Simulation summary

Crystal & Symmetry & System & Theory & Remark & Work function [eV] & lab value \\
\hline
Mn2Sb & P4/nmm & (100) surface, 7.7 Å film & GGA-PBEsol & not the ground state & 4.31 & - \\
MoPBr & P63mc & sheet, 2 layers & PBE+D3(BJ) & doubtful & 3.36 & - \\
1T-TaS$_2$ & - & two-dimensional structure, number of layers: 2 & rev-vdW-DF2 & - & 5.31 & TaS2 (P-3m1): work function = 5.2 eV \\
C14 Laves phase Mg$_2$Cu$_3$Si & - & (10$\bar{1}$0) face, 4.3 Å thick film & r²SCAN & - & 3.94 & - \\
rhombohedral Ti$_2$CN & R$\bar{3}$m, #166 & (11$\bar{2}$0) face, 9.1 Å thick film & GGA-PBE & - & 3.63 & - \\
cubic Sn & Fm$\bar{3}$m, #225 & (111) face, 5.6 Å thick film & GGA-PBE & - & 3.97 & Sn (I41/amd): work function = 4.4 eV (clean surface in vacuum) \\
orthorhombic NiAsP & Pca2$_1$, #29 & (010) face, 16.7 Å thick film & GGA-PBEsol & - & 4.74 & - \\
rock-salt ZrN & Fm$\bar{3}$m, #225 & (001) face, 6.9 Å thick film & GGA-PBEsol & - & 2.23 & ZrN (Fm-3m): work function = 3.9 eV \\
tetragonal CuSnO$_2$ & P4mm, #99 & two-dimensional structure, number of layers: 2 & vdW-DF & doubtful & 4.81 & - \\
PtTe2 & P-3m1 & (11-20) surface, 6.1 Å film & GGA-PBE & - & 5.11 & PtTe2 (1T, P-3m1): work function = 4.65 eV (single crystal, (001) face, ultraviolet photoelectron spectroscopy) \\
CsCl-type MnRh & - & (110) face, 16.7 Å thick film & LDA & - & 5.01 & - \\
monoclinic GeSiC & C2/m, #12 & (010) face, 6.9 Å thick film & LDA & - & 4.61 & - \\